MnAl4O8 (P21/c); HSE06 hybrid DFT; magnetization M 0.00 μ_B/atom
Ca2ZrO3 (C2/m); r2SCAN meta-GGA; formation energy per atom -3.06 eV atom⁻¹
Zn2OsRuMn4C (Pmmm); r2SCAN meta-GGA; computed band gap 0.00 eV
Cr3As (Pm-3n); r2SCAN meta-GGA; incompressibility 48 GPa
Y2GeTe4 (C2); r²SCAN+rVV10; mass density 5.55 g/cm3; decomposition energy ΔEd (compound minus competing phases) 43 meV/atom; cohesive energy Ec 4.43 eV atom⁻¹
InTlSiF6 (P3m1); r²SCAN+rVV10; formation energy per atom -2.83 eV atom⁻¹
zinc-blende PdH; r²SCAN+rVV10; average volume per atom 9.2 A^3/atom [experiment: PdH (Fm-3m): volume 8.12 Å³/atom (diffraction)]
Sn2MnZnN4 (I-4); r²SCAN+rVV10; formation energy per atom -0.17 eV atom⁻¹
RuFeMn2 (221) surface (P4/mmm); r2SCAN meta-GGA; γ_surf 2.25 J/m^2
FeKO2 (P31c); r2SCAN meta-GGA; average volume per atom 20.2 A^3/atom [experiment: FeKO2 (Pbca): volume 15.55 Å³/atom (diffraction)]
MnCr3V (Cmmm); r2SCAN meta-GGA; magnetization M 0.02 μ_B/atom
FePd (P21/m); r2SCAN meta-GGA; largest atomic magnetic moment 3.26 μ_B; saturation magnetisation μ_0M_s 1.45 T; magnitude of the spin polarisation P at the Fermi energy 53 % [experiment: FePd (CuAu type, P4/mmm): ordered moment 2.9 μB (for Fe, ordered state); FePd (P4/mmm): saturation magnetisation 1.382 T]